Calculated properties

Compound; Symmetry; System; Method; Remark; Result; observed
Co5RuMoTa; No. 25; -; SevenNet-0 (machine-learned potential); -; bulk modulus 248 GPa; -
CdZn2Se3; No. 36; -; GGA-PBEsol; -; volume 24.1 Å³/atom; -
Pd2AuCuSn4; P-3m1; -; HSE06; without LO-TO splitting; top optical phonon 205 cm-1; -
Eu2H3I; No. 164; -; GGA-PBEsol; -; bulk modulus 43 GPa; -
ε-TeI4; -; +2.25% uniaxial deformation along [001]; rev-vdW-DF2; -; mean electron mass 1.08 m_e; -
Zn2PtSi; No. 194; -; LDA; doubtful: it includes the strain energy of another functional's geometry; energy of formation -0.34 eV/atom; -
ZnCd2Sc; No. 225; -; LDA; -; calculated band gap 0.00 eV; -
RbCl2; No. 139; +1.5% equibiaxial strain in (110); HSE06; -; calculated band gap 4.29 eV; -
GaInNSb; No. 156; under an applied pressure of 3 GPa; GGA-PBEsol; -; density of states within about 0.2 eV of the Fermi level 0.295 states/eV per atom; -
Ru4Si3Ge; No. 146; -; HSE06; -; "lattice constant a 6.648 Å; lattice constant c 8.246 Å; density 8.858 g/cm³; mean distance to the nearest neighbour 2.380 Å; shortest distance from Ge to its first shell of neighbours 2.407 Å; longest distance from Ge to its first shell of neighbours 2.944 Å"; -
Ni8MoV; No. 83; -1.6% uniaxial deformation along [100]; r²SCAN; -; volume 11.0 Å³/atom; -
SiGe4C3; No. 121; -; r²SCAN; -; volume 14.1 Å³/atom; -
TiCuLa3S7; No. 173; -; GGA-PBEsol; doubtful; hole mass (harmonic mean over directions) 1.957 m_e; -
Co2RuFeY4; No. 6; -0.75% equibiaxial strain in (010); HSE06; doubtful; volume 22.4 Å³/atom; -
SbAlCl6; No. 12; (010) in-plane biaxial strain of +1%, no out-of-plane cell relaxation; GW (G₀W₀@r2SCAN); -; calculated smallest direct gap 6.181 eV; -
Nb5Si3; No. 140; under an applied pressure of 12 GPa; r2SCAN+D3(BJ)-ATM; -; calculated band gap 0.00 eV; Nb5Si3 (I4/mcm) at ambient pressure: band gap 0 eV (metallic, no gap)
TaHfGe; No. 139; -; HSE06; -; bulk modulus 169 GPa; -
Al4InFe7; No. 164; -; r²SCAN; -; energy of formation -0.09 eV/atom; -
Zn2RbCl5; No. 5; -; r²SCAN; doubtful; hole mass (harmonic mean over directions) 1.755 m_e; -
SbGaS2Se; No. 36; -; r2SCAN+D3(BJ); -; mean electron mass 0.59 m_e; -
Cu2Cr4CN; No. 25; -; r²SCAN; doubtful; "density of states within about 0.2 eV of the Fermi level 0.706 states/eV per atom; spin polarisation near the Fermi level -14.96 %; largest spin moment on one atom 2.405 μB"; -
Sn3SSe5; No. 8; -; r2SCAN+D3(BJ); -; "lattice constant a 14.01 Å; lattice constant b 3.799 Å; lattice constant c 9.037 Å; density 5.607 g/cm³; mean distance to the nearest neighbour 2.666 Å; β of the conventional cell 105.3 °"; -
cubic perovskite BaNbO3; Pm-3m; at 2 GPa; PET-OMAD-S (machine-learned potential); -; volume 13.4 Å³/atom; BaNbO3 (Pm-3m) at ambient pressure: volume 13.18 Å³/atom (diffraction)
MgAsF5; Immm; -; AM05; doubtful: the cell is unstable against strain in DFT; "shear modulus (Hill average) 32.69 GPa; Young's modulus (Hill average) 82.92 GPa; Poisson's ratio (Hill average) 0.268; longitudinal speed of sound in a polycrystal 5.448 km/s; transverse speed of sound in a polycrystal 3.066 km/s; elastic Debye temperature 429.2 K"; -
Hg2Cd2S2TeSe; Cm; Cm order; r²SCAN; -; volume 28.9 Å³/atom; -
Nb5Ba2O9; No. 123; +1.5% equibiaxial strain in (100); HSE06; -; volume 13.5 Å³/atom; unstrained Nb5Ba2O9 (P4/mmm): volume 13.29 Å³/atom (diffraction)
SnAlO3; No. 162; -; r²SCAN; -; "hole mass (harmonic mean over directions) 0.540 m_e; shear modulus (Hill average) 49.58 GPa; Young's modulus (Hill average) 130.3 GPa; elastic constant C11 255.1 GPa; elastic constant C12 82.26 GPa"; -
V2TeSe6; No. 162; -; LAK; -; "density of states within about 0.2 eV of the Fermi level 0.997 states/eV per atom; spin polarisation near the Fermi level 84.53 %; largest spin moment on one atom 1.605 μB"; -
NiCoFe14; No. 139; +2% equibiaxial strain in (001); MEAM (force field); -; volume 11.9 Å³/atom; -
BeHgZn8Se6Te4; C2; -; PET-OMat-S (machine-learned potential); -; "shear modulus (Hill average) 24.24 GPa; Young's modulus (Hill average) 62.47 GPa; Poisson's ratio (Hill average) 0.288; longitudinal speed of sound in a polycrystal 3.845 km/s; transverse speed of sound in a polycrystal 2.096 km/s; elastic Debye temperature 235.4 K"; -
Al5In2P5Sb2; No. 160; -3% uniaxial deformation along [11-20]; HSE06; -; volume 23.9 Å³/atom; -
CO2; R-3c; -; HSE06+D3; -; calculated smallest direct gap 8.462 eV; -